Computed values

According to DFT-r2SCAN, 2H-AlP has a polycrystalline transverse sound velocity of 4.642 km s⁻¹ and a Debye characteristic temperature from elastic data of 561.8 K. In the lab, AlP (F-43m) shows a Debye temperature of 687 K (300 K).
At the r2SCAN+rVV10+SOC level, WTe₂ [Pa3̄, no. 205] shows a polycrystalline transverse sound velocity of 2.285 km s⁻¹ and a Debye characteristic temperature from elastic data of 261.4 K. In experiments on WTe2 (Pmn21), the Debye temperature is 134 K (from the heat capacity).
According to PBEsol+U, MgMnSeTe [Pmm2] (remark: not the ground state) has a polycrystalline transverse sound velocity of 1.749 km s⁻¹ and a Debye characteristic temperature from elastic data of 190.6 K.
At the DFT (LDA) level, B₃PAsSb [P3m1, no. 156] shows a polycrystalline transverse sound velocity of 4.872 km s⁻¹ and a Debye characteristic temperature from elastic data of 661.6 K.
According to DFT (LDA), SnGeS₂ [Pm, no. 6] has a polycrystalline transverse sound velocity of 2.343 km s⁻¹ and a Debye characteristic temperature from elastic data of 281.5 K.
According to MACE-MPA-0 (machine-learned potential), NbMo [R3̄m, no. 166] has a polycrystalline transverse sound velocity of 2.790 km s⁻¹ and a Debye characteristic temperature from elastic data of 365.6 K. In the lab, Nb0.5Mo0.5 (alloy, bcc, Im-3m) shows a Debye temperature of 380 K (calorimetric).
At the DFT-PBEsol level, ScPb₂TaO₆ [Amm2, no. 38] shows a polycrystalline transverse sound velocity of 2.439 km s⁻¹ and a Debye characteristic temperature from elastic data of 339.8 K.
At the MACE-MPA-0 (machine-learned potential) level, TaWTiN₃ [P6̄2m, no. 189] shows a polycrystalline transverse sound velocity of 2.463 km s⁻¹ and a Debye characteristic temperature from elastic data of 378.6 K.
According to TPSS, AlN [P6₃/mmc, no. 194] (started as NiAs type) has a polycrystalline transverse sound velocity of 6.763 km s⁻¹ and a Debye characteristic temperature from elastic data of 1087 K. When AlN (P63mc) is measured, the transverse speed of sound is 6360 m/s and the Debye temperature is 1150 K (298 K).
According to DFT-PBEsol, In₃P₂As [Imm2, no. 44] has a polycrystalline transverse sound velocity of 2.446 km s⁻¹ and a Debye characteristic temperature from elastic data of 273.3 K.
At the WC level, Ti2CdPb [Pmmm] shows a polycrystalline transverse sound velocity of 2.316 km s⁻¹ and a Debye characteristic temperature from elastic data of 287.3 K.
At the MACE-MPA-0 (machine-learned potential) level, ScCu₂GaO₄ [P312, no. 149] shows a polycrystalline transverse sound velocity of 3.027 km s⁻¹ and a Debye characteristic temperature from elastic data of 438.0 K.